r²SCAN run on NiAs-type CrSb (P6_3/mmc), uniaxial strain ∥ [11-20]: -1% finished: electronic density of states near the Fermi level (within about 0.2 eV) = 0.425 states/eV per atom, average Fermi velocity = 4.975 10⁵ m/s, spin polarization ratio near the Fermi energy = 72.12 %, largest single-site spin moment (m_max) = 3.337 μB [experiment: CrSb (P63/mmc): ordered moment 3.2 μB (for Cr, give or take 0.4, at 25 K, by polarised neutron diffraction, on a single crystal)]
LDA run on delta′-NbN, uniaxial strain ∥ [0001]: +1% finished: electronic density of states near the Fermi level (within about 0.2 eV) = 0.193 states/eV per atom, average Fermi velocity = 4.743 10⁵ m/s, E_strain = 1.864 meV per atom, tension-positive uniaxial stress = 6.059 GPa
LAK run on InAlO3 (P63/mmc) finished: direction-averaged hole mass m_h (harmonic mean) = 1.534 mₑ
GFN1-xTB (tight binding) run on ordered Ga0.75Al0.25P (Pmm2), -3% uniaxial deformation along [001], cell otherwise fixed finished: E_strain = 6.649 meV per atom, tension-positive uniaxial stress = -3.232 GPa
PBE+U run on CoZnGeO4 (Pnma) finished: largest single-site spin moment (m_max) = 2.740 μB
GGA-PBE run on MnMgGe2N4 (Cm) (remark: not the ground state) finished: mean Mn-site bond distance (CN = 3) = 2.063 Å
MACE-MPA-0 (machine-learned potential) run on MgSiO3 (C2/m), (001) plane strained biaxially by +1% finished: E_strain = 1.288 meV per atom, mean biaxial stress (tension positive) = 2.070 GPa
GGA-PBE run on Ti3MoSi8 (P2/m) finished: density ρ = 4.542 g/cm3, mean nearest-neighbor separation = 2.621 Å, lattice constant a = 4.683 Å, unit-cell parameter b = 4.548 Å, lattice parameter c = 7.974 Å, β angle of the conventional unit cell = 91.76 °
PET-OMat-S (machine-learned potential) run on NbV2TiO8 (Cmm2), under +3.38% shear between [001] and [100] finished: E_strain = 3.440 meV per atom, shear stress σ_s = 3.042 GPa
r²SCAN run on TiSiO4 (P321) finished: theoretical smallest direct gap = 4.176 eV
r²SCAN run on ordered Rb0.5Li0.5Au (P4/mmm), at p = 2 GPa (remark: doubtful) finished: average Fermi velocity = 6.225 10⁵ m/s
r²SCAN run on ordered Ga0.75Al0.25P0.875As0.125 (P3m1), (0001) plane strained biaxially by +2.25% finished: electron effective mass m* = 0.19 mₑ
GGA-PBEsol run on ordered Sn0.5Si0.5Ge4C (Cm), (010) plane strained biaxially by -0.8% finished: average volume per atom = 19.3 A^3/atom
GGA-PBE run on MoTa (Cmmm) finished: electronic density of states near the Fermi level (within about 0.2 eV) = 0.720 states/eV per atom, average Fermi velocity = 6.537 10⁵ m/s
r²SCAN run on NiCoRuSi6 (P3m1), uniaxial strain ∥ [1-100]: +1% finished: electronic density of states near the Fermi level (within about 0.2 eV) = 0.305 states/eV per atom
GGA-PBE run on 2H delafossite InCuO2 finished: theoretical energy band gap = 0.23 eV
GGA-PBE run on Mo2WHfN4 (C2/m) finished: average volume per atom = 10.6 A^3/atom
PBE+U run on Fe6GdGe5Si (Cmcm) finished: average volume per atom = 14.1 A^3/atom
GGA-PBEsol run on ordered Hf0.5Ti0.5O2 (I-4m2) finished: softest optical mode frequency at q = 0 (negative if unstable) = -102.0 cm^-1, one-third of the trace of the high-frequency dielectric tensor = 5.412, n_avg (long-wavelength limit, mean over directions) = 2.326, Δn (n_e − n_o) = -0.143 [experiment: Hf0.5Ti0.5O2 (orthorhombic, Pbcn): refractive index 2.08 (film, at 550 nm, as deposited, XPS Hf:Ti 0.48:0.52)]
GGA-PBE run on HfNiO3 (R-3), ferromagnetic order finished: net spin moment = 0.40 μB/atom
r²SCAN run on MnSO4 (F-43m), at p = 1.5 GPa finished: largest single-site spin moment (m_max) = 4.527 μB [experiment: MnSO4 (CrVO4 type) at ambient pressure: ordered moment 4.8 μB (for Mn, neutron diffraction)]
r²SCAN run on WV4TaC6 (P-6), (0001) plane strained biaxially by -1.6% finished: lattice constant a = 4.930 Å, lattice parameter c = 5.490 Å, density ρ = 9.206 g/cm3, mean nearest-neighbor separation = 2.124 Å, minimum distance from W to its nearest neighbors = 2.127 Å, longest W bond length in the first coordination shell = 2.127 Å
PBE+D3(BJ) run on BiSb5Te6 (P3m1), uniaxial strain ∥ [11-20]: +1% finished: average volume per atom = 31.6 A^3/atom
PBE0 run on Si2TeS3 (C2) finished: theoretical energy band gap = 3.66 eV
GGA-PBEsol run on WHfO5 (I4mm) (remark: doubtful: it includes the strain energy of another functional's geometry) finished: formation energy = -2.68 eV per atom
PBE+D3 run on ordered AlSe0.75S0.25 (P3m1) finished: softest optical mode frequency at q = 0 (negative if unstable) = 21.57 cm^-1
LDA run on InCu3O2 (Cmme) (remark: doubtful: it relaxed to a cell whose proportions differ from the given one's by over 8%) finished: average volume per atom = 14.2 A^3/atom
PBE0@PBE run on ordered PbS0.5Se0.25Te0.25 (Pm), (100) plane strained biaxially by +0.75% finished: theoretical smallest direct gap = 1.365 eV
LDA run on ordered Sn0.25Ge0.75 (P-3m1), (0001) plane strained biaxially by -0.8% finished: softest optical mode frequency at q = 0 (negative if unstable) = 40.12 cm^-1
Stillinger-Weber (force field) run on wurtzite GaN (P63mc), +1% biaxial strain in the (0001) plane, other dimensions held finished: E_strain = 3.506 meV per atom, mean biaxial stress (tension positive) = 4.815 GPa
WC run on HfSSe, 2D sheet finished: theoretical smallest direct gap = 1.526 eV
GGA-PBE run on TiVO3 (R-3), -1% biaxial strain in the (0001) plane (remark: not the ground state) finished: average volume per atom = 10.2 A^3/atom